DFT results

compound & space group & functional & remark & result & observed \\
\hline
In₂TeO₆ & P321, #150 & GW (G₀W₀@r²SCAN) & - & computed least direct gap 3.61 eV; quasiparticle weight at valence top 0.77; quasiparticle weight at conduction bottom 0.84; computed band gap with spin-orbit coupling 3.61 eV; computed least direct gap with spin-orbit coupling 3.61 eV & - \\
K₃TbY₂S₆ & C2/m, #12 & r²SCAN+rVV10 & 4f levels left out & computed least direct gap 3.03 eV & - \\
Cs2CuCl3F & Immm & hybrid DFT (HSE06) & - & computed least direct gap 3.01 eV & - \\
ordered Hf₀.₅Ti₀.₅F₃ & R3̄m, #166 & hybrid DFT (HSE06) & - & computed least direct gap 2.75 eV; computed band gap with spin-orbit coupling 2.58 eV & - \\
NaGe₃P₃ & Pmc2₁, #26 & hybrid DFT (HSE06) & - & computed least direct gap 2.07 eV; computed band gap with spin-orbit coupling 1.80 eV & optical gap = 2.06 eV (at an unstated temperature, by diffuse reflectance) \\
C₁₆H₁₆CuN₂S₄ & P2₁/c, #14 & hybrid DFT (HSE06) & - & computed least direct gap 2.94 eV & - \\
SrAg2ScF8 & P-1 & hybrid DFT (HSE06) & - & computed least direct gap 0.70 eV & - \\
Zn3AsP & P21/m & hybrid DFT (HSE06) & - & computed least direct gap 0.44 eV; computed band gap with spin-orbit coupling 0.38 eV; computed least direct gap with spin-orbit coupling 0.43 eV & - \\
DyCrO₃ & Pnma, #62 & hybrid DFT (HSE06) & 4f levels left out & computed least direct gap 4.50 eV & band gap = 3.28 eV (powder, UV-Vis diffuse reflectance) \\
ZrS₂ & P6₃mc, #186 & GW (G₀W₀@r²SCAN) & - & computed least direct gap 2.66 eV; quasiparticle weight at valence top 0.75; quasiparticle weight at conduction bottom 0.76; computed band gap with spin-orbit coupling 2.04 eV; computed least direct gap with spin-orbit coupling 2.64 eV & ZrS2 (1T octahedral layered, P-3m1): band gap = 1.68 eV \\
KCuIrBr6 & C2 & hybrid DFT (HSE06) & - & computed least direct gap 1.43 eV & - \\
TaTl₃Po₄ & I4̄3m, #217 & r²SCAN+rVV10 & - & computed least direct gap 1.45 eV; computed band gap with spin-orbit coupling 0.76 eV; computed least direct gap with spin-orbit coupling 0.88 eV & - \\
FrTlCl2 & R-3m & hybrid DFT (HSE06) & - & computed least direct gap 4.52 eV; computed band gap with spin-orbit coupling 4.02 eV; computed least direct gap with spin-orbit coupling 4.33 eV & - \\
Sr₅NbN₅ & Pbcm, #57 & hybrid DFT (HSE06) & - & computed least direct gap 2.10 eV; computed band gap with spin-orbit coupling 2.08 eV & - \\
C₆H₁₇Cl₂N₃O₅Pt & P1̄, #2 & hybrid DFT (HSE06) & - & computed least direct gap 4.05 eV; computed band gap with spin-orbit coupling 4.11 eV; computed least direct gap with spin-orbit coupling 4.11 eV & - \\
Ca₃Cr₃(AsO₄)₄ & P2₁/c, #14 & r²SCAN+U & - & computed least direct gap 1.95 eV & - \\